cubic AlPb2BiO6 [#225] / HSEsol / calculated smallest direct gap 1.070 eV
HfZrO4 [R-3m], at 4.5 GPa / HSE06@PBE / calculated smallest direct gap 5.610 eV
trigonal Ga2TeSe [#164], uniaxial strain ∥ [0001]: -3.6%, transverse dimensions constant / HSE06 hybrid DFT / calculated smallest direct gap 0.921 eV; vs expt.: GaTe0.5Se0.5 (alloy, monoclinic, C2/m): band gap 1.8 eV (nanostructure, photoluminescence)
orthorhombic Pb2ZrTiO6 [#25], +4.5% (001) biaxial strain / HSE06 hybrid DFT (remark: doubtful: the cells may differ in a second way, such as a distortion that only some of them made, so their differences needn't come from the stated change) / calculated smallest direct gap 3.683 eV
orthorhombic GaAl4As5 [#44] / HSE06@PBE / calculated smallest direct gap 2.141 eV
monoclinic TaVO5 [#11], under 6 GPa pressure / HSE06 hybrid DFT / calculated smallest direct gap 3.203 eV
orthorhombic CaSrHfTiO6 [#25] / HSE06 hybrid DFT / calculated smallest direct gap 4.540 eV
CaTiO3 [P4mm] / GW (G0W0 from LDA) / calculated smallest direct gap 4.759 eV; vs expt.: CaTiO3 (orthorhombic perovskite, Pnma): smallest direct gap 3.5 eV (Gamma-Gamma, approximate)
tetragonal CdTeMoO6 [#113] / HSE06@PBE / calculated smallest direct gap 4.759 eV; vs expt.: band gap 3.59 eV (tetragonal)
monoclinic WMoO6 [#4], +2.25% shear deformation between [100] and [010] / WC / calculated smallest direct gap 1.083 eV
tetragonal HgZnTe2 [#115], uniaxial strain ε = -4.5% along [001] / HSE06@PBE / calculated smallest direct gap 0.844 eV
monoclinic AlB2N3 [#12], under 1.5 GPa pressure / DFT (PBEsol) / calculated smallest direct gap 2.990 eV
trigonal InAlN2 [#156], uniaxial strain ε = +1.5% along [1-100] / GW (G0W0 from PBE) / calculated smallest direct gap 1.775 eV; vs expt.: Al0.5In0.5N (alloy, wurtzite, P63mc): optical gap 2.56 eV (film, sputtered on sapphire, degenerate n-type 10^20-10^21 cm-3, Burstein-Moss shifted)
trigonal ScGe2SbTe5 [#156] / HSE06 hybrid DFT / calculated smallest direct gap 0.664 eV
In2NCl, sheet / DFT (PBE) / calculated smallest direct gap 0.906 eV
Sc2InN3 [P-3m1], +3.6% shear strain between [0001] and [1-100] / DFT (PBE) / calculated smallest direct gap 1.054 eV